Computed values

We ran r2SCAN on BaN6 (barium azide) [Fddd] and found that its lowest optical phonon at the zone centre (negative if imaginary) is 48.94 cm⁻¹, its mean electronic relative permittivity is 2.855 and its long-wavelength refractive index (mean over directions) is 1.690.
When Na2CdSTe [P3m1] is calculated with HSE06, the volume is 26.6 Å³ per atom.
We ran r²SCAN+D3(BJ)-ATM on InLiNa2Br2Cl4 [P1] and found that its mean electronic relative permittivity is 2.782 and its long-wavelength refractive index (mean over directions) is 1.668.
We ran PBEsol on Zn2Cd3SSe4 [Imm2] and found that its volume is 25.0 Å³ per atom.
We ran SevenNet-l3i5 (machine-learned potential) on the yttrium cobalt phosphide YCo2P2 [I4/mmm] (under biaxial strain of -0.8% in the (100) plane) and found that its energy relative to the unstrained cell is 1.595 meV/atom and its mean in-plane stress, positive in tension is -2.333 GPa.
When the Ba-Mg-Al compound BaMg6Al2 [P4/mmm] is calculated with SCAN, the volume is 25.1 Å³ per atom.
We ran r²SCAN+rVV10 on WVSe2Te2 [P3m1] and found that its volume is 23.1 Å³ per atom.
When Ga2BN2P [Imm2] (+2% uniaxial strain along [001]) is calculated with r2SCAN, the volume is 11.7 Å³ per atom.
We ran r2SCAN on the Ba-Pt-Zn compound BaPt4Zn [F-43m] and found that its density of states within about 0.2 eV of the Fermi level is 0.635 states/eV per atom.
We ran PET-MAD-S 1.6 (machine-learned potential) on SnGaZn2Au4La2 [C222] (remark: doubtful: it relaxed to a cell whose proportions differ from the given one's by over 8%) and found that its formation energy is -0.64 eV per atom.
We ran PET-OMat-S (machine-learned potential) on TiBa2S2Se2 [I4/mmm] and found that its shear modulus (Hill average) is 25.04 GPa, its Young's modulus (Hill average) is 64.50 GPa, its elastic constant C11 is 94.77 GPa, its elastic constant C12 is 37.75 GPa, its elastic constant C13 is 26.68 GPa and its elastic constant C33 is 86.11 GPa.
We ran PET-OMAD-S (machine-learned potential) on the Li-Mg-Pt-Sn compound LiMgPtSn [F-43m] and found that its formation energy is -0.68 eV per atom.
When the Pt-Cu-Ga compound Pt2CuGa [P4/mmm] is calculated with PBEsol (remark: without LO-TO splitting), the highest zone-center phonon is 218 cm⁻¹.
We ran HSE06 on the yttrium silver copper silicide YAgCuSi2 [I-4m2] and found that its volume is 17.1 Å³ per atom.
We ran rev-vdW-DF2 on AlB2N3 [Cm] (-3% uniaxial strain along [100]) and found that its computed band gap is 2.68 eV.
We ran MACE-MPA-0 (machine-learned potential) on the barium copper oxide Ba2CuO3 [Immm] (under biaxial strain of +1.5% in the (001) plane) and found that its lowest optical phonon at the zone centre (negative if imaginary) is 81.77 cm⁻¹.
When the Zr-Pt compound Zr3Pt [Pm-3n] is calculated with r2SCAN, the volume is 20.1 Å³ per atom.
When the Au-Zn-Ga compound AuZn2Ga [P4/mmm] is calculated with PET-MAD-S 1.6 (machine-learned potential), the lowest optical phonon at the zone centre (negative if imaginary) is 53.26 cm⁻¹.
When L21 SnPd2Y is calculated with r2SCAN, the lowest optical phonon at the zone centre (negative if imaginary) is 60.08 cm⁻¹.
We ran PBEsol on the K-Na-Cd-Bi compound KNaCd2Bi2 [P4mm] and found that its elastic constant C44 is 6.57 GPa, its Poisson's ratio (Hill average) is 0.315, its longitudinal speed of sound in a polycrystal is 2.316 km/s, its transverse speed of sound in a polycrystal is 1.205 km/s and its elastic Debye temperature is 127.9 K.
We ran PBEsol on Sr2AlNbO6 [Fm-3m] (-1% biaxial strain in the (001) plane) (remark: without LO-TO splitting) and found that its highest zone-center phonon is 856 cm⁻¹.
When B2 ruthenium aluminide is calculated with LDA, the volume is 12.9 Å³ per atom. Experiment gives it a volume of 13.39 Å³/atom (diffraction).
When CdMnP [P4/nmm] is calculated with SOGGA, the magnetic moment is 0.13 μB per atom.
When the V-Ir-Ni compound VIrNi [P63/mmc] is calculated with HSE06, the volume is 12.3 Å³ per atom.